{"formula": "CuMgSe2", "sg": "Cmc2_1", "xc": "DFT (PBEsol)", "density [g/cm^3]": 4.761, "average nearest-neighbor distance ⟨dNN⟩ [Å]": 2.471, "length of lattice vector a [Å]": 3.902, "b-axis length [Å]": 15.86, "c [Å]": 5.540, "average distance from the Cu site to its 5 nearest neighbors [Å]": 2.511}
{"formula": "Ag2MgGeSe3Te", "sg": "Cm", "xc": "SG4", "ΔEf [eV atom⁻¹]": -0.32}
{"formula": "Ti5Pt", "sg": "Cmmm", "xc": "DFT (PBEsol)", "average DOS within approximately ±0.2 eV of the Fermi level [states/eV per atom]": 1.296}
{"formula": "Hf5MoRu4", "sg": "P4/mmm", "xc": "hybrid DFT (HSE06)", "ΔEf [eV atom⁻¹]": -0.79}
{"formula": "PdCu3Au", "sg": "Cm", "case": "at a pressure of 12 GPa", "xc": "DFT (r2SCAN)", "length of lattice vector a [Å]": 8.073, "b-axis length [Å]": 3.756, "c [Å]": 5.701, "density [g/cm^3]": 12.93, "average nearest-neighbor distance ⟨dNN⟩ [Å]": 2.541, "smallest first-neighbour distance of gold [Å]": 2.556}
{"formula": "CoCu3", "sg": "Cmmm", "xc": "DFT-LDA", "mean atomic volume [Å3/atom]": 10.6}
{"formula": "Ag3Zn", "sg": "Pm-3m", "case": "on the lattice of Ag3Hg", "xc": "WC", "average DOS within approximately ±0.2 eV of the Fermi level [states/eV per atom]": 0.288, "mean Fermi velocity ⟨vF⟩ [10⁵ m/s]": 11.47}
{"formula": "HgZn2Te3", "sg": "Cm", "case": "ordered, space group Cm", "xc": "DFT (PBEsol)", "average electron effective mass [m_e]": 0.04}
{"formula": "B2 VRu", "experiment": "volume = 13.37 Å³/atom (diffraction)", "xc": "rSCAN", "mean atomic volume [Å3/atom]": 13.3}
{"formula": "Sr2Bi2O7", "sg": "C2/m", "xc": "DFT (r2SCAN)", "elastic-constant Debye temperature TD [K]": 224.5}
{"formula": "PdNiSi", "sg": "P4/nmm", "xc": "DFT (PBEsol)", "lowest q = 0 optical phonon frequency ν_opt (minus sign if imaginary) [1/cm]": 129.6}
{"formula": "WAl8", "sg": "I4/mmm", "xc": "rev-vdW-DF2", "average DOS within approximately ±0.2 eV of the Fermi level [states/eV per atom]": 0.495}